DFT results

We ran DFT (r2SCAN) on Mn3Co3AsP2 (P-62m) (+4.5% [1-100]/[11-20] shear strain) and found that its DOS at the Fermi level is 0.386 states/eV per atom, its spin polarisation of the electronic states near the Fermi level is -39.37 % and its largest local magnetic moment (spin contribution) is 3.359 μ_B.

When BaZnSe2 (P3m1) (under 2 GPa) is calculated with HSE06@PBE, the calculated electronic band gap is 1.40 eV.

When KLaHf2O6 (Amm2) (initial space group Amm2) is calculated with DFT (r2SCAN) (remark: doubtful: it includes the strain energy of another functional's geometry), the formation enthalpy is -3.54 eV/atom.

We ran DFT (LDA) on cubic perovskite YAlO3 and found that its V/N is 9.7 Å3/atom. In the lab, YAlO3 (P63/mmc) shows a volume of 12.34 Å³/atom (diffraction).